Formula & Symmetry & Case & Method & Volume [Å³/atom] & measured \\
\hline
RuCu$_{2}$Al$_{6}$ & I4/mmm & at 1.5 GPa & DFT (r2SCAN) & 15.9 & - \\
Cs$_{2}$InAuBr$_{6}$ & Fm$\bar{3}$m & - & DFT (r2SCAN) & 33.8 & - \\
In$_{2}$GaP$_{3}$ & P3m1 & - & PET-MAD-S 1.6 (machine-learned potential) & 23.9 & - \\
WMo$_{2}$C$_{3}$ & P$\bar{6}$m2 & -2% uniaxial strain along [1-100] & PET-MAD-S 1.6 (machine-learned potential) & 10.3 & - \\
ordered MoS$_{1.5}$Se$_{0.5}$ & Imm2 & - & rev-vdW-DF2 & 18.5 & - \\
ordered Ga$_{0.5}$Al$_{0.5}$Sb & Pm & -1.6% uniaxial strain along [010] & CHGNet 0.3.0 (machine-learned potential) & 29.7 & - \\
TaNi3Cu3Ga & Pmmm & at 8 GPa & MACE-MPA-0 (machine-learned potential) & 11.9 & - \\
ZnCuRh4O8 & F-43m & - & PBE+U & 11.3 & - \\
HfSnO$_{4}$ & P$\bar{4}$2$_{1}$m & - & DFT (r2SCAN) & 12.3 & - \\
HfSiO$_{4}$ & Pmma & - & DFT (r2SCAN) & 22.6 & HfSiO4 (I41/amd): volume = 10.73 Å³/atom (diffraction) \\
Na$_{2}$CdPb & F$\bar{4}$3m & - & PET-OMat-S (machine-learned potential) & 26.5 & volume = 25.22 Å³/atom (diffraction) \\
NbMoCu$_{6}$ & P$\bar{6}$m2 & - & DFT (r2SCAN) & 13.0 & - \\